| Formula | Space group | Case | Method | Remark | Result | experimental value |
|---|---|---|---|---|---|---|
| monoclinic GaInCdSe2Te2 | C2 | uniaxial strain ε = +2.4% along [001] | PBEsol | doubtful | static dielectric constant κ 12.3 | - |
| cuprite Cu2O | - | - | PET-MAD-S 1.6 (machine-learned potential) | - | Tr(κL)/3 at 300 K 4.400 W/m·K; isotopically pure lattice thermal conductivity κ_pure at 300 K, averaged over x, y and z 4.465 W/m·K | thermal conductivity 5.58 W/(m K) (cuprite, 299 K) |
| monoclinic PbSnGe4S2Te4 | Cm | biaxially strained by -1.5% in the (001) plane | PBEsol | - | elastic strain energy 2.443 meV per atom; mean in-plane normal stress in the tension-positive convention -1.006 GPa | - |
| hexagonal SrSi2 | P63/mmc | - | PBEsol+D3(BJ) | doubtful: it includes the strain energy of another functional's geometry | ΔE (vs. I41/amd phase) 46.42 meV per atom | - |
| monoclinic BiLaNa2Se4 | P2/m | - | r2SCAN | - | formation energy from the elements -1.44 eV per atom | - |
| triclinic Hg3Sb2I2 | P-1 | - | rVV10 | doubtful: it relaxed to a cell whose proportions differ from the given one's by over 8% | density of states within about 0.2 eV of the Fermi energy 0.085 states/eV per atom; VRH shear modulus G 7.23 GPa; Hill Young's modulus EH 19.38 GPa; Poisson's ratio (Hill) 0.339 | - |
| orthorhombic GaLa3O6 | Cmc21 | 12 GPa | PBEsol | - | volume 14.3 Å3/atom | - |
| trigonal GeBi4Te7 | P-3m1 | [1-100], [0001] shear strain component = +4.5% | r2SCAN+rVV10 | - | average distance from each atom to its closest neighbor 3.037 angstrom; shortest Te nearest-neighbour distance 2.975 angstrom; maximum first-shell bond length around tellurium 3.272 angstrom | - |
| tetragonal CuCsC2 | P42/mmc | uniaxial strain ε = -0.75% along [110] | r2SCAN | without LO-TO splitting | highest phonon wavenumber at q = 0 (without LO–TO splitting) 1984 1/cm | unstrained CuCsC2 (P42/mmc): highest zone-centre phonon 1945 cm⁻¹ (powder, Raman) |
| rhombohedral Bi2S3 | R-3c | uniaxial strain ε = +0.8% along [0001] | HSE06 | - | calculated smallest direct gap 1.959 eV; elastic strain energy 0.157 meV per atom; uniaxial stress (tension positive) 0.226 GPa | Bi2S3 (Pnma): smallest direct gap 1.7 eV (electrodeposited film) |
| trigonal SrLi2S2 | P-3m1 | - | r2SCAN | - | harmonic average of the effective mass of holes over crystal directions 0.675 m_e | - |
| monoclinic Mn5MgSSe5 | Cm | - | PBEsol+SOC | not the ground state | density of states within about 0.4 eV of the Fermi energy 0.369 states/eV per atom; maximum site-projected spin moment 4.293 Bohr magnetons; largest absolute orbital contribution to an atom's magnetic moment 0.014 Bohr magnetons | - |
| tetragonal Al5Ni2Ru3 | P4/mmm | - | PBEsol | - | B0 197 GPa | - |
| monoclinic Sn3PdSr2 | Cm | - | vdW-DF-cx | doubtful: it includes the strain energy of another functional's geometry | formation energy from the elements -0.70 eV per atom | - |
| trigonal GeS2 | P3121 | biaxially strained by -1.5% in the (0001) plane | r2SCAN | - | elastic strain energy 2.259 meV per atom; mean in-plane normal stress in the tension-positive convention -1.068 GPa | - |
| tetragonal InCuTe2 | I-42d | - | BEEF-vdW | without LO-TO splitting | highest phonon wavenumber at q = 0 (without LO–TO splitting) 156 1/cm | - |
| ZnGa2SiN4 | Pmm2 | - | r2SCAN | - | calculated smallest direct gap 1.574 eV | - |
| Cd6Te5Se | Cm | +1.5% biaxial strain in the (010) plane | r2SCAN | - | softest optical mode frequency at q = 0 (negative if unstable) 27.31 1/cm | - |
| triclinic TiZrHfTeSe5 | P1 | - | HSE06+D3(BJ) | - | calculated band-gap energy 0.19 eV | - |
| tetragonal Pt4Ta3 | I4/mmm | - | MACE-MPA-0 (machine-learned potential) | - | VRH shear modulus G 72.17 GPa; Hill Young's modulus EH 196.5 GPa; elastic stiffness constant C11 282.5 GPa; elastic stiffness constant C12 250.7 GPa; elastic stiffness constant C13 167.8 GPa; elastic stiffness constant C33 384.9 GPa | - |
| tetragonal Hg2Cd3Se5 | I-4m2 | - | r2SCAN | - | density 6.461 g/cc; average distance from each atom to its closest neighbor 2.662 angstrom; length of lattice vector a 4.356 angstrom; c-axis lattice parameter 30.70 angstrom; mean Se-site bond distance (CN = 4) 2.665 angstrom | - |
| trigonal Cu2YAs2 | P-3m1 | - | PET-OMat-S (machine-learned potential) | - | B0 89 GPa | - |
| monoclinic Co2MgSr3O6 | C2 | - | GW (G0W0 from r2SCAN) | not the ground state | calculated band-gap energy 1.61 eV | - |
| trigonal PdIrBaO6 | P312 | - | r2SCAN | - | length of lattice vector a 5.228 angstrom; c-axis lattice parameter 5.764 angstrom; density 6.473 g/cc; average distance from each atom to its closest neighbor 2.021 angstrom; shortest Pd nearest-neighbour distance 1.998 angstrom; maximum first-shell bond length around palladium 1.998 angstrom | - |